Computed values

At the WC level, β-magnesium silicide shows a cell volume per atom of 21.1 Å³/atom. In experiments on it, the volume is 21.34 Å³/atom (diffraction).